When CaAu5Zn (I-4m2) is calculated with DFT-PBEsol, the lowest optical phonon at the zone centre (negative if imaginary) is 26.28 cm⁻¹, the resistivity from phonons at 300 K (in the basal plane) is 16.42 μΩ cm, the resistivity from phonons at 300 K (along c) is 21.82 μΩ cm, the electron-phonon coupling constant λ is 0.382 and the electrons' mean free path at 300 K is 9.086 nm.
When ScZrN2 (P4/mmm) (-1.5% strain along [110], no Poisson relaxation) is calculated with PET-OMAD-S (machine-learned potential), the lowest optical phonon at the zone centre (negative if imaginary) is 243.2 cm⁻¹.
When sodium zinc antimonide (P6_3/mmc) is calculated with DFT (r2SCAN), the lowest optical phonon at the zone centre (negative if imaginary) is 28.75 cm⁻¹, the mean lattice thermal conductivity at 300 K is 1.522 W/(m K), the lattice thermal conductivity across the c axis at 300 K is 2.068 W/(m K) and the mean lattice thermal conductivity at 300 K with a single isotope of each element is 1.536 W/(m K). Measurements on NaZnSb (P4/nmm) find a thermal conductivity of 1.5 W/(m K) (polycrystal, 100% dense, 295 K, less the electrons' part, total less Wiedemann-Franz part).
We ran DFT (r2SCAN) on Bi4O7 (P-1) (+3% biaxial strain in the (100) plane, other dimensions held) and found that its lowest optical phonon at the zone centre (negative if imaginary) is 27.11 cm⁻¹, its mean electronic relative permittivity is 5.939 and its long-wavelength refractive index (mean over directions) is 2.437.
We ran SevenNet-0 (machine-learned potential) on Mo2PtNi (Pmm2) and found that its lowest optical phonon at the zone centre (negative if imaginary) is 70.30 cm⁻¹.
When BeHF (I2_12_12_1) is calculated with DFT (r2SCAN), the lowest optical phonon at the zone centre (negative if imaginary) is 132.8 cm⁻¹, the mean electronic relative permittivity is 2.077 and the long-wavelength refractive index (mean over directions) is 1.441.
When cinnabar (mercury sulfide) (+2.25% [0001]/[1-100] shear strain) is calculated with SevenNet-l3i5+D3(BJ) (machine-learned potential), the lowest optical phonon at the zone centre (negative if imaginary) is 34.71 cm⁻¹.
We ran HISS on silicon disulfide (P3_221) (external pressure of 4.5 GPa) and found that its lowest optical phonon at the zone centre (negative if imaginary) is 81.14 cm⁻¹.
When SrCaMgS3 (C2/c) is calculated with DFT-PBEsol, the lowest optical phonon at the zone centre (negative if imaginary) is -29.55 cm⁻¹, the mean electronic relative permittivity is 5.292 and the long-wavelength refractive index (mean over directions) is 2.300.
When In4GaPAs4 (Imm2) (-2.4% uniaxial strain along [010], other dimensions held) is calculated with PET-OMat-S (machine-learned potential), the lowest optical phonon at the zone centre (negative if imaginary) is 43.10 cm⁻¹.
We ran DFT-PBEsol on SrCu2GaSn (Imm2) and found that its lowest optical phonon at the zone centre (negative if imaginary) is 71.42 cm⁻¹.
When Ga3Al3P4Bi2 (Pmm2) is calculated with DFT (r2SCAN), the lowest optical phonon at the zone centre (negative if imaginary) is 36.41 cm⁻¹, the mean lattice thermal conductivity at 300 K is 15.27 W/(m K) and the mean lattice thermal conductivity at 300 K with a single isotope of each element is 15.38 W/(m K).
We ran DFT (r2SCAN) on diindium pentatelluride (I4/m) (ε_biax = -1.5% in the (001) plane) and found that its lowest optical phonon at the zone centre (negative if imaginary) is 45.50 cm⁻¹, its mean electronic relative permittivity is 12.01 and its long-wavelength refractive index (mean over directions) is 3.466.
We ran DFT (r2SCAN) on Mo2Si3C5 (R3m) and found that its lowest optical phonon at the zone centre (negative if imaginary) is 77.95 cm⁻¹.
We ran PET-OMAD-S (machine-learned potential) on CuGePS (R3m) (+1.12% shear strain between [1-100] and [11-20]) and found that its lowest optical phonon at the zone centre (negative if imaginary) is 65.85 cm⁻¹.
We ran MACE-MPA-0 (machine-learned potential) on PtAu2Zn (I-4m2) and found that its lowest optical phonon at the zone centre (negative if imaginary) is 61.55 cm⁻¹.
When KTlBa2Br6 (R3) (lattice parameters set to KTlPb2Br6 values) is calculated with DFT-PBEsol, the lowest optical phonon at the zone centre (negative if imaginary) is 22.39 cm⁻¹.
When Rb2ZrCl2Br4 (C2/m) is calculated with PET-MAD-S 1.6+D3(BJ) (machine-learned potential), the lowest optical phonon at the zone centre (negative if imaginary) is 20.49 cm⁻¹.
We ran hybrid DFT (HSE06) on CdAl2S4 (P-42m) and found that its lowest optical phonon at the zone centre (negative if imaginary) is 85.97 cm⁻¹.
When SrLu2S2H4 (I4/mmm) (under uniaxial strain of -0.5% in the [100] direction) is calculated with CHGNet 0.3.0 (machine-learned potential), the lowest optical phonon at the zone centre (negative if imaginary) is -174.5 cm⁻¹.
We ran MACE-MPA-0 (machine-learned potential) on Cs2SiCl6 (Fm-3m) and found that its lowest optical phonon at the zone centre (negative if imaginary) is 46.01 cm⁻¹.
We ran HISS on La2AsSe (P4/mmm) and found that its lowest optical phonon at the zone centre (negative if imaginary) is 79.08 cm⁻¹.
We ran DFT-PBEsol on NaTbO2 (I4_1/amd) (ε_biax = +1% in the (001) plane) and found that its lowest optical phonon at the zone centre (negative if imaginary) is 88.40 cm⁻¹.
When CuIn (P6_3/mmc) (under uniaxial strain of +3% in the [1-100] direction) is calculated with DFT (r2SCAN), the lowest optical phonon at the zone centre (negative if imaginary) is 102.2 cm⁻¹.
We ran rVV10 on oxygen (Cmcm) (external pressure of 3 GPa) and found that its lowest optical phonon at the zone centre (negative if imaginary) is 142.8 cm⁻¹.
We ran PET-OMat-S (machine-learned potential) on LaTi2MgC (P4/mmm) and found that its lowest optical phonon at the zone centre (negative if imaginary) is 60.56 cm⁻¹.
When ScNbV4 (F-43m) is calculated with DFT-PBEsol, the lowest optical phonon at the zone centre (negative if imaginary) is 75.41 cm⁻¹.
When TiPt8 (I4/mmm) is calculated with GFN1-xTB (tight binding), the lowest optical phonon at the zone centre (negative if imaginary) is 75.14 cm⁻¹.
When Cs2PbZn2Se3S (Cm) is calculated with DFT-PBEsol, the lowest optical phonon at the zone centre (negative if imaginary) is 38.71 cm⁻¹, the mean electronic relative permittivity is 6.459 and the long-wavelength refractive index (mean over directions) is 2.541.
When CdSiN2 (I-42d) is calculated with DFT (r2SCAN), the lowest optical phonon at the zone centre (negative if imaginary) is 126.5 cm⁻¹, the mean electronic relative permittivity is 5.350, the long-wavelength refractive index (mean over directions) is 2.313 and the birefringence (extraordinary less ordinary index) is -0.063.
We ran DFT-PBEsol on HfSnO4 (I-4m2) (ε_biax = +1.6% in the (110) plane) and found that its lowest optical phonon at the zone centre (negative if imaginary) is 122.4 cm⁻¹, its mean lattice thermal conductivity at 300 K is 18.01 W/(m K), its lattice thermal conductivity across the c axis at 300 K is 21.89 W/(m K), its lattice thermal conductivity along the c axis at 300 K is 10.26 W/(m K) and its mean lattice thermal conductivity at 300 K with a single isotope of each element is 18.22 W/(m K).
When Ti3Ir2Pt (P4/mmm) (ε_biax = +2.4% in the (001) plane) is calculated with PET-OMAD-S (machine-learned potential), the lowest optical phonon at the zone centre (negative if imaginary) is 56.38 cm⁻¹.